Ga3PAs2 (Cmc21) was studied in DFT (r2SCAN), where its average volume per atom equals 21.9 Å^3/atom.

Within MACE-MPA-0 (machine-learned potential), Pb6CdTe7 (I4/mmm) is found to have a single-crystal elastic constant C44 of 12.52 GPa, a Poisson's ratio (Voigt–Reuss–Hill average) of 0.281, a vL (polycrystal) of 2.882 km/s, a transverse acoustic velocity vT in polycrystalline form of 1.590 km/s and a Debye temperature derived from elastic moduli of 162.0 K.

Within r²SCAN+SOC, BaZn2GaSn (I4mm) is found to have an average volume per atom of 23.8 Å^3/atom.

PdAu4Sn (C2/m) (under biaxial strain of +2.25% in the (010) plane, other dimensions fixed) was studied in DFT (r2SCAN), where its mean nearest-neighbour distance equals 2.856 Å, its min. Pd–1NN distance equals 2.895 Å and its longest Pd bond length in the first coordination shell equals 3.089 Å.

Au2GeTe3 (Cmc2_1) was studied in vdW-DF-cx (remark: doubtful: the cells may differ in a second way, such as a distortion that only some of them made, so their differences needn't come from the stated change), where its average volume per atom equals 31.4 Å^3/atom.

Within rVV10, TiSe3 (Cmcm) (remark: without LO-TO splitting) is found to have a maximum zone-center phonon frequency (no LO-TO splitting) of 306 1/cm.

Within SCAN+rVV10, SnZnSe2 (P63mc) is found to have a formation enthalpy of -0.48 eV/atom.

Cu3Au-type SnPt3 was studied in DFT (r2SCAN), where its K0 equals 223 GPa.

Within DFT (LDA), KNa2P (Fm-3m) is found to have a formation enthalpy of -0.34 eV/atom.

Cu2AlSi (Fm-3m) was studied in hybrid DFT (HSE06) (remark: without LO-TO splitting), where its maximum zone-center phonon frequency (no LO-TO splitting) equals 220 1/cm.

Within DFT (r2SCAN), TiRu6Rh (Fm-3m) is found to have an electron-phonon mass enhancement parameter λ of 0.709 and an electron MFP at 300 K of 4.470 nm.

TaCu3 (Fm-3m) was studied in MACE-MPA-0 (machine-learned potential) (remark: without LO-TO splitting), where its maximum zone-center phonon frequency (no LO-TO splitting) equals 196 1/cm.

Within SevenNet-0 (machine-learned potential), K2ScBO4 (I-4) is found to have a K0 of 71 GPa.

CuAl2-type Ta2Ni (I4/mcm) (-1.5% (001) biaxial strain) was studied in EAM (force field), where its average volume per atom equals 15.3 Å^3/atom. When unstrained Ta2Ni (I4/mcm) is measured, the volume is 15.55 Å³/atom (diffraction).

Within BEEF-vdW, YPdHgGe2 (I-4m2) is found to have a formation enthalpy of -0.33 eV/atom.

Within PET-OMAD-S (machine-learned potential), Zr2MoC2N (P-3m1) is found to have a formation enthalpy of -1.02 eV/atom.

Within DFT-PBEsol, CaAuInGa (C2/m) (under an applied pressure of 3 GPa) is found to have an average volume per atom of 20.3 Å^3/atom.

Cd4MgTe5 (Imm2) was studied in DFT-PBEsol, where its K0 equals 40 GPa.

Within r²SCAN+D4, monoclinic Cu2SiS3 (uniaxial [001] strain of +3.6%) (remark: without LO-TO splitting) is found to have a maximum zone-center phonon frequency (no LO-TO splitting) of 555 1/cm.

Within DFT-PBEsol, Cs2KYNb2O8 (P3m1) is found to have a static dielectric constant of 12.6.

CdZn5S4Te2 (P3m1) was studied in DFT-PBEsol, where its single-crystal elastic constant C44 equals 18.69 GPa, its Poisson's ratio (Voigt–Reuss–Hill average) equals 0.326, its vL (polycrystal) equals 4.335 km/s, its transverse acoustic velocity vT in polycrystalline form equals 2.204 km/s and its Debye temperature derived from elastic moduli equals 259.5 K.

Within DFT-PBEsol, MgScMn2Al (I-4m2) is found to have a DOS near EF (about ±0.4 eV) of 0.890 states/eV per atom, a DOS spin polarization near EF of 17.16 %, a highest zone-center phonon frequency of the computed cell of 386.8 1/cm and a highest spin moment of any atom of 1.008 μ_B.

Within DFT-PBEsol, Ta3Ir2In3 (P-62m) is found to have a single-crystal elastic constant C33 of 356.0 GPa, a single-crystal elastic constant C44 of 95.89 GPa, a Poisson's ratio (Voigt–Reuss–Hill average) of 0.311, a vL (polycrystal) of 4.490 km/s, a transverse acoustic velocity vT in polycrystalline form of 2.349 km/s and a Debye temperature derived from elastic moduli of 298.8 K.

Within PET-MAD-S 1.6 (machine-learned potential), LaRuAs2 (R-3m) is found to have a lowest zone-centre optic mode frequency (negative when imaginary) of 96.37 1/cm.

ordered In0.75Ga0.25Te0.5Se0.25S0.25 (Cm) ([001], [010] shear strain component = +6.75%) was studied in rVV10, where its lowest zone-centre optic mode frequency (negative when imaginary) equals 35.63 1/cm.

CsRb2I3 (P-3m1) was studied in PBEsol0 (remark: without LO-TO splitting), where its maximum zone-center phonon frequency (no LO-TO splitting) equals 90 1/cm.

Within rev-vdW-DF2, PtSb2 (Fm-3m) (remark: doubtful) is found to have a mean Fermi speed of 7.133 10⁵ m/s.

Within DFT-PBEsol, GaSi2Ge (R3m) is found to have a lowest zone-centre optic mode frequency (negative when imaginary) of 113.0 1/cm, a ρab (phonon-limited, 300 K) of 28.81 μΩ cm, a c-axis ρe-ph at 300 K of 13.96 μΩ cm, an electron-phonon mass enhancement parameter λ of 1.417 and an electron MFP at 300 K of 3.889 nm.

InTi2C (R3m) (on the lattice of MgTi2C) was studied in DFT-PBEsol (remark: without LO-TO splitting), where its maximum zone-center phonon frequency (no LO-TO splitting) equals 649 1/cm.

Within DFT-PBEsol, Al4GeO8 (C2/m) (-1% uniaxial strain along [100]) is found to have a lowest zone-centre optic mode frequency (negative when imaginary) of 167.4 1/cm, a relative permittivity εr (electronic contribution, averaged over directions) of 3.265 and a n∞ (orientational average) of 1.807.

Within DFT (r2SCAN), InGa2AlP4 (P-4m2) (+0.5% biaxial strain in the (001) plane) is found to have a strain energy per atom of 0.427 meV per atom and a mean in-plane stress σ∥ (positive = tensile) of 0.660 GPa.

ordered Ba0.25Ca0.75S (Cmmm) ([001], [100] shear strain component = +3%) was studied in DFT (r2SCAN), where its strain energy per atom equals 3.564 meV per atom and its τ equals 1.488 GPa.